Calculated properties

tetragonal Cu₄Si (space group I4/m, #87), uniaxial [001] strain of +2.25% / DFT (r2SCAN) / mean atomic volume 11.6 Å^3/atom
Cd2ZnO3 (space group Cc) / DFT-PBEsol / mean atomic volume 14.5 Å^3/atom
tetragonal GaAl₃N₄ (space group I4̄2m, #121) / DFT (r2SCAN) / mean atomic volume 10.7 Å^3/atom
tetragonal W₃Mo₂Ru (space group P4/mmm, #123) / DFT (r2SCAN) / mean atomic volume 15.5 Å^3/atom
monoclinic VCu₄ (space group C2/m, #12) / DFT-PBEsol (remark: not the ground state) / mean atomic volume 11.8 Å^3/atom
GaPO4 (space group F-43m) / DFT-PBEsol / mean atomic volume 18.8 Å^3/atom; vs lab value: GaPO4 (P3121): volume = 12.60 Å³/atom (173 K, diffraction)
tetragonal Zn₄SSe₂Te (space group P4/mmm, #123) / SevenNet-l3i5 (machine-learned potential) / mean atomic volume 20.1 Å^3/atom
hexagonal CsNdS₂ (space group P6₃/mmc, #194), (0001) biaxial strain, ε = +1.5% / hybrid DFT (HSE06) / mean atomic volume 31.8 Å^3/atom